First-principles data

## two-layer pseudowollastonite (calcium metasilicate), (001) in-plane biaxial strain of +1%
PBEsol results
static k value: 10.8
expt.: unstrained CaSiO3 (α, C2/c): static permittivity 6.82 (ceramic, at microwave frequency)

## HfTaNbIr in F-43m
PBEsol results
lowest zone-center optical phonon frequency (negative if imaginary): 145.3 cm⁻¹

## TaPt in Pmma, +1% uniaxial strain along [001]
r2SCAN results
lowest zone-center optical phonon frequency (negative if imaginary): 55.80 cm⁻¹

## Ga2NAs in P3m1, +1.5% biaxial strain in the (11-20) plane, other dimensions held
PBEsol results
lowest zone-center optical phonon frequency (negative if imaginary): 49.25 cm⁻¹

## ZrV2C2 in Immm
SevenNet-l3i5 (machine-learned potential) results
E_form: -0.65 eV atom⁻¹

## Mg2SeTe in R-3m
r2SCAN+D3(BJ) results
energy per atom referenced to the R3m structure: 7.34 meV/atom

## AgNaCdSiS4 in I-4
Hartree-Fock results
Voigt–Reuss–Hill shear modulus: 16.88 GPa
Young's modulus (Voigt–Reuss–Hill average): 44.73 GPa
C11: 60.86 GPa
C12: 39.68 GPa
C13: 30.11 GPa

## Pd2CuAl3 in P-3m1
MACE-MPA-0 (machine-learned potential) results
volume per atom: 13.9 A^3/atom

## BaWF6 in P312
r2SCAN results
remark: without LO-TO splitting
highest-frequency Γ mode without LO–TO splitting: 620 cm⁻¹

## CuZr2N in R-3m
PBEsol results
ρ_0λ averaged over transport directions: 18.50 10⁻¹⁶ Ω m²
(ρλ)_ab: 17.38 10⁻¹⁶ Ω m²
bulk resistivity × MFP, c direction: 21.25 10⁻¹⁶ Ω m²
ν (Hill average): 0.266
polycrystalline longitudinal sound velocity: 6.145 km/s
aggregate shear-wave velocity V_S: 3.469 km/s

## AgCuCdSiTe4 in I-4, (110) in-plane biaxial strain of +2%
CAM-B3LYP+SOC results
calculated band gap: 3.13 eV

## LaNiGe in P-6m2
PBEsol+DMFT results
largest long-lived d-shell local moment in the paramagnetic state: 0.086 Bohr magnetons
maximum equal-time d-shell moment: 1.006 Bohr magnetons
quasiparticle mass enhancement factor m*/m_b: 1.207

## Sn3Ge2C in I-4m2
LDA (VWN) results
electronic density of states near the Fermi level (within about 0.2 eV): 0.158 states/eV per atom

## Ba6ZrSe8 in Fm-3m
r2SCAN results
static k value: 12.9

## NiTeSe in Pmn21, on the lattice of PdTeSe
r2SCAN results
calculated band gap: 0.00 eV

## Na3AuSe2 in R-3c
PBEsol+D3(BJ) results
E_form: -0.82 eV atom⁻¹

## VRh2Ga in Fm-3m
PET-OMat-S (machine-learned potential) results
volume per atom: 14.0 A^3/atom

## SiN3Cl in P21/m
r2SCAN results
aggregate shear-wave velocity V_S: 1.636 km/s
Debye temperature from elastic constants: 201.4 K

## Mg2ZnS3 in P63/mcm
PBEsol results
E_form: -1.20 eV atom⁻¹

## ordered Al0.5In0.5F2 in C2/c
r2SCAN+rVV10 results
E_form: -3.21 eV atom⁻¹

## NiAgIn4 in P4/mmm, under 3 GPa
HISS results
electronic density of states near the Fermi level (within about 0.2 eV): 0.256 states/eV per atom

## ZrTaNb in P3m1
PBEsol results
volumetric mass density: 10.71 g/cm^3
average nearest-neighbor distance ⟨d_NN⟩: 2.846 angstrom
a: 4.704 angstrom
cell parameter along the c axis: 2.955 angstrom
mean Zr-site bond distance (CN = 14): 3.090 angstrom

## ZrTi2O in Cmmm
PBEsol+DMFT results
largest long-lived d-shell local moment in the paramagnetic state: 0.095 Bohr magnetons
maximum equal-time d-shell moment: 1.594 Bohr magnetons
quasiparticle mass enhancement factor m*/m_b: 1.145

## MnSe2 in P63/mmc
r2SCAN+rVV10 results
remark: not the ground state
E_form: -0.54 eV atom⁻¹
expt.: MnSe2 (Pa-3): formation enthalpy -180.5 kJ/mol (298 K)

## Ga4SiO4 in I-4
r2SCAN results
remark: without LO-TO splitting
highest-frequency Γ mode without LO–TO splitting: 561 cm⁻¹

## Rb4AlGa3Si2Ge2 in Imm2, +0.8% [001] uniaxial strain
PBEsol results
lowest zone-center optical phonon frequency (negative if imaginary): 44.83 cm⁻¹

## half-Heusler ZrPdSn
r2SCAN results
volume per atom: 21.5 A^3/atom
expt.: volume 21.05 Å³/atom (diffraction)

## SrN3Cl in P21/m
DD-r2SCANH results
calculated band gap: 7.16 eV

## Sn2GePb5 in Cmm2
PBEsol results
electronic density of states near the Fermi level (within about 0.2 eV): 0.227 states/eV per atom

## LaNi2Ge2 in I4/mmm
HSE06 results
lowest zone-center optical phonon frequency (negative if imaginary): 38.01 cm⁻¹

## Ca4La4IrRu in I4/mmm
optB88-vdW results
volume per atom: 35.8 A^3/atom

## SnWS3Se in P3m1
rev-vdW-DF2 results
electronic density of states near the Fermi level (within about 0.2 eV): 0.315 states/eV per atom